Computed values

Crystal  Space group  System  Theory  Remark  Result  lab value
CsTiICl2  P4/mmm  -1.5% uniaxial deformation along [100]  revPBE  -  electronic DOS in a window of about ±0.2 eV centered on the Fermi energy 0.813 states/eV per atom; spin polarization near EF 100 %; largest on-site spin moment 1.822 μB; strain energy per atom 0.365 meV/atom; axial stress under uniaxial loading (tensile positive) -0.338 GPa  -
zirconium(III) nitride (ZrN)  P63/mmc  -  SCAN  -  electronic DOS in a window of about ±0.2 eV centered on the Fermi energy 0.264 states/eV per atom  -
Ir-Cd compound Ir4Cd  R-3m  under biaxial strain of -0.75% in the (0001) plane  DFT-PBEsol  -  electronic DOS in a window of about ±0.2 eV centered on the Fermi energy 0.894 states/eV per atom; strain energy per atom 3.506 meV/atom; mean in-plane stress σ∥ (positive = tensile) -5.061 GPa  -
TiVWGe6  P2  +1.2% uniaxial strain along [010]  DFT-PBE  -  electronic DOS in a window of about ±0.2 eV centered on the Fermi energy 0.480 states/eV per atom; strain energy per atom 2.150 meV/atom; axial stress under uniaxial loading (tensile positive) 3.834 GPa  -
C15 ZrCo2  -  -  SCAN  -  electronic DOS in a window of about ±0.2 eV centered on the Fermi energy 1.217 states/eV per atom  -
ZrMoN2  P-6m2  +3% biaxial strain in the (0001) plane, other dimensions held  DFT (LDA)  -  electronic DOS in a window of about ±0.2 eV centered on the Fermi energy 0.270 states/eV per atom; mean Fermi velocity ⟨vF⟩ 2.276 10⁵ m/s  -
Pd-Au-Sn compound Pd3AuSn2  P-3m1  -  LAK  -  electronic DOS in a window of about ±0.2 eV centered on the Fermi energy 0.333 states/eV per atom  -
PtMnSTe  R3m  -  vdW-DF-cx  -  electronic DOS in a window of about ±0.2 eV centered on the Fermi energy 0.430 states/eV per atom; mean Fermi velocity ⟨vF⟩ 4.148 10⁵ m/s; spin polarization near EF 55.05 %; largest on-site spin moment 3.319 μB  -
AuB3Sb3  Pm  -  SCAN  -  electronic DOS in a window of about ±0.2 eV centered on the Fermi energy 0.358 states/eV per atom  -
neodymium copper oxide (Nd2CuO4)  I4/mmm  -  DFT (LDA)  -  electronic DOS in a window of about ±0.2 eV centered on the Fermi energy 3.008 states/eV per atom; spin polarization near EF 97.51 %; largest on-site spin moment 2.836 μB  ordered moment 1.3 μB (for Nd, roughly, at 0.4 K, by neutron scattering, on a single crystal)
BiInO2Se  P2/m  at a pressure of 10 GPa  DFT-PBEsol  -  electronic DOS in a window of about ±0.2 eV centered on the Fermi energy 0.259 states/eV per atom  -
HgGeO3  R32  (0001)-plane biaxial strain: -3%, cell clamped out of plane  WC  doubtful  electronic DOS in a window of about ±0.2 eV centered on the Fermi energy 0.029 states/eV per atom  -
Ta4C (tantalum carbide)  Pm-3m  -  LDA (VWN)  -  electronic DOS in a window of about ±0.2 eV centered on the Fermi energy 0.846 states/eV per atom  -
cubic perovskite SrNbO3  Pm-3m  -  rSCAN  -  electronic DOS in a window of about ±0.2 eV centered on the Fermi energy 0.248 states/eV per atom  -
rock-salt HfC  Fm-3m  -1% uniaxial strain along [001]  DFT-PBEsol  -  electronic DOS in a window of about ±0.2 eV centered on the Fermi energy 0.144 states/eV per atom; strain energy per atom 1.954 meV/atom; axial stress under uniaxial loading (tensile positive) -5.257 GPa  -
Li4CaMgSi2 (lithium calcium magnesium silicide)  R3m  under biaxial strain of -1% in the (0001) plane  DFT-r2SCAN  -  electronic DOS in a window of about ±0.2 eV centered on the Fermi energy 0.127 states/eV per atom  -
Lu3ZrTe4 (lutetium zirconium telluride)  Pm-3m  -  r²SCAN+rVV10  -  electronic DOS in a window of about ±0.2 eV centered on the Fermi energy 0.779 states/eV per atom  -
WGeSn  C2/m  -  BLYP  -  electronic DOS in a window of about ±0.2 eV centered on the Fermi energy 0.351 states/eV per atom  -
L1₁-ordered PtCu  -  +1% uniaxial deformation along [0001]  DFT-PBE  -  electronic DOS in a window of about ±0.2 eV centered on the Fermi energy 0.434 states/eV per atom; mean Fermi velocity ⟨vF⟩ 7.446 10⁵ m/s; strain energy per atom 1.180 meV/atom; axial stress under uniaxial loading (tensile positive) 2.557 GPa  -
B2 HfRu  -  under biaxial strain of -2% in the (110) plane  DFT-PBEsol  -  electronic DOS in a window of about ±0.2 eV centered on the Fermi energy 0.224 states/eV per atom; strain energy per atom 15.72 meV/atom; mean in-plane stress σ∥ (positive = tensile) -7.904 GPa  -
PtNiCu3  R3m  +3% biaxial strain in the (0001) plane, other dimensions held  DFT (LDA)  -  electronic DOS in a window of about ±0.2 eV centered on the Fermi energy 0.851 states/eV per atom; spin polarization near EF -40.55 %; largest on-site spin moment 0.376 μB  -
Pd  Fm-3m  -  PW91  -  electronic DOS in a window of about ±0.2 eV centered on the Fermi energy 2.103 states/eV per atom; mean Fermi velocity ⟨vF⟩ 2.950 10⁵ m/s  -
Fe-Co-Pt compound FeCoPt2  Cmmm  -  DFT-PBE  -  electronic DOS in a window of about ±0.2 eV centered on the Fermi energy 0.940 states/eV per atom; mean Fermi velocity ⟨vF⟩ 3.259 10⁵ m/s; spin polarization near EF -58.61 %; largest on-site spin moment 3.018 μB; ħω_p (directional average) 6.187 eV; direction-averaged resistivity scaling figure of merit (ρ0λ) 7.974 10⁻¹⁶ Ω m²  -
HfTa3N4 (hafnium tantalum nitride)  R-3m  at a pressure of 2 GPa  DFT-PBE  -  electronic DOS in a window of about ±0.2 eV centered on the Fermi energy 0.394 states/eV per atom  -
Si7C  Amm2  under biaxial strain of -1.2% in the (001) plane  MS2  -  electronic DOS in a window of about ±0.2 eV centered on the Fermi energy 0.038 states/eV per atom  -
Cu7Zn  P2/m  -  DFT-PBEsol  -  electronic DOS in a window of about ±0.2 eV centered on the Fermi energy 0.320 states/eV per atom  -
ordered Hg0.5Zn0.5S  P4/mmm  -  DFT-r2SCAN  -  electronic DOS in a window of about ±0.2 eV centered on the Fermi energy 0.237 states/eV per atom; mean Fermi velocity ⟨vF⟩ 6.278 10⁵ m/s  -
GaSbP2  P-4m2  -  DFT-PBEsol  -  electronic DOS in a window of about ±0.2 eV centered on the Fermi energy 0.496 states/eV per atom; mean Fermi velocity ⟨vF⟩ 5.521 10⁵ m/s  -
tantalum(IV) carbide (TaC)  R-3m  -  DFT (LDA)  -  electronic DOS in a window of about ±0.2 eV centered on the Fermi energy 0.401 states/eV per atom; mean Fermi velocity ⟨vF⟩ 2.892 10⁵ m/s  -
WMoCSi  P3m1  under biaxial strain of +2% in the (0001) plane  DFT-r2SCAN  -  electronic DOS in a window of about ±0.2 eV centered on the Fermi energy 0.319 states/eV per atom; mean Fermi velocity ⟨vF⟩ 4.481 10⁵ m/s; strain energy per atom 14.67 meV/atom; mean in-plane stress σ∥ (positive = tensile) 9.000 GPa  -
Ag-Cu-Sn compound AgCu2Sn  F-43m  -  DFT-PBEsol  -  electronic DOS in a window of about ±0.2 eV centered on the Fermi energy 0.222 states/eV per atom; mean Fermi velocity ⟨vF⟩ 11.95 10⁵ m/s; elastic stiffness constant C11 104.3 GPa; elastic stiffness constant C12 118.7 GPa; elastic stiffness constant C44 37.49 GPa  -
D022 VNi3  I4/mmm  at a pressure of 1.5 GPa  DFT-PBE  -  electronic DOS in a window of about ±0.2 eV centered on the Fermi energy 0.649 states/eV per atom; mean Fermi velocity ⟨vF⟩ 2.770 10⁵ m/s  -